At the r2SCAN meta-GGA level, Pd3Pt (P63/mmc) shows a density of states within about 0.2 eV of the Fermi level of 1.977 states/eV per atom. At the PBEsol+SOC level, Mn6Al2O (P-3m1) shows a net magnetic moment of 1.98 μB per atom. At the HSE06 hybrid DFT level, monoclinic AgCuZn<sub>4</sub> (C2/m) ((100) plane strained biaxially by -4.5%, remaining dimensions unchanged) (remark: doubtful: it relaxed to a cell whose proportions differ from the given one's by over 8%) shows a computed band gap of 0.00 eV. According to MS-B86bl, cubic Ag<sub>2</sub>AlH<sub>6</sub>Na (Fm-3m) has a hole mass (harmonic mean over directions) of 0.949 m_e. At the DFT (PBEsol) level, trigonal CuH<sub>6</sub>Sr<sub>2</sub> (P-3m1) shows an elastic constant C33 of 91.59 GPa, an elastic constant C44 of 35.81 GPa, a Poisson's ratio (Hill average) of 0.232, a longitudinal speed of sound in a polycrystal of 4.907 km/s, a transverse speed of sound in a polycrystal of 2.898 km/s and an elastic Debye temperature of 433.3 K. According to HSE06 hybrid DFT, BiCrTe2 (R-3m, #166) (at 4.5 gigapascals) has a computed band gap of 0.00 eV. At the TPSS level, cubic AlRhRuTi (F-43m) (ε<sub>biax</sub> = -2.4% in the (110) plane) shows a computed band gap of 0.00 eV. According to PBE0, monoclinic AlGa<sub>2</sub>N<sub>4</sub>Sc (Pm) has a computed band gap of 4.72 eV. At the HSE06 hybrid DFT level, tetragonal HfMn<sub>4</sub>Ti<sub>6</sub>Zr (I4/mmm) (under an applied pressure of 5 GPa) shows a computed band gap of 0.00 eV. At the DFT (PBEsol) level, orthorhombic CaFeSn<sub>2</sub> (Cmcm) shows a volume of 23.4 Å³ per atom. According to DFT (PBEsol), tetragonal AlCaIrTi (P4/nmm) ((110) plane strained biaxially by -1.5%, remaining dimensions unchanged) (remark: doubtful: the average over energy may be far from the value at the Fermi level itself, and can even change the other way) has a density of states within about 0.2 eV of the Fermi level of 0.355 states/eV per atom. According to PET-OMat-S (machine-learned potential), cubic AuErZn<sub>4</sub> (F-43m) has a lowest optical phonon at the zone centre (negative if imaginary) of 27.49 cm⁻¹. At the LAK level, cubic Cs<sub>2</sub>F<sub>6</sub>Si (Fm-3m) shows a computed band gap of 7.88 eV. According to r2SCAN meta-GGA, Co2AgCuAl6 (P3m1) has a density of states within about 0.2 eV of the Fermi level of 0.344 states/eV per atom. At the HISS level, rhombohedral CH<sub>6</sub>BF<sub>4</sub>N<sub>3</sub> (R3m) (under an applied pressure of 3 GPa) shows a computed smallest direct gap of 8.264 eV and a hole mass (harmonic mean over directions) of 2.951 m_e. In experiments on CH6BF4N3 (R3m) at ambient pressure, the optical gap is 6.42 eV (UV transmission cut-off edge). At the HSE06 hybrid DFT level, tetragonal Lu<sub>2</sub>O<sub>5</sub>Sr<sub>3</sub>Te (P4/mmm) shows an elastic constant C33 of 105.9 GPa, an elastic constant C44 of 27.54 GPa, a Poisson's ratio (Hill average) of 0.331, a longitudinal speed of sound in a polycrystal of 4.745 km/s, a transverse speed of sound in a polycrystal of 2.384 km/s and an elastic Debye temperature of 298.1 K. According to DFT (PBEsol), In2GaBNP3 (P1) (+1% biaxial strain in the (010) plane) has an energy relative to the unstrained cell of 1.953 meV/atom and a mean in-plane stress, positive in tension of 1.875 GPa. At the r2SCAN meta-GGA level, Fe2WCSn (P4/mmm) (on the lattice of Fe2CrCSn) shows a transverse speed of sound in a polycrystal of 3.288 km/s and an elastic Debye temperature of 472.3 K. At the r2SCAN meta-GGA level, orthorhombic Ge<sub>4</sub>Si<sub>5</sub>Sn (Imm2) (uniaxial strain ∥ [001]: +1.2%) shows an energy relative to the unstrained cell of 1.068 meV/atom and a uniaxial stress, positive in tension of 1.347 GPa. According to r2SCAN meta-GGA, orthorhombic Br<sub>3</sub>CsPb (uniaxial strain ∥ [001]: +2%) has a computed band gap of 3.32 eV. At the r2SCAN meta-GGA level, tetragonal AuCaZn<sub>3</sub> (I4mm) shows a formation energy of -0.40 eV per atom. According to DFT (PBEsol), rhombohedral F<sub>6</sub>SrTi (R-3m) (in the unit cell of SrCrF<sub>6</sub>) has a shear modulus (Hill average) of 24.45 GPa, a Young's modulus (Hill average) of 66.33 GPa, an elastic constant C11 of 104.3 GPa, an elastic constant C12 of 70.19 GPa and an elastic constant C13 of 45.53 GPa. At the WC level, fct FePt shows a computed band gap of 0.00 eV. At the MACE-MPA-0 (machine-learned potential) level, Sr2ScAuO6 (Fm-3m) shows a formation energy of -2.20 eV per atom.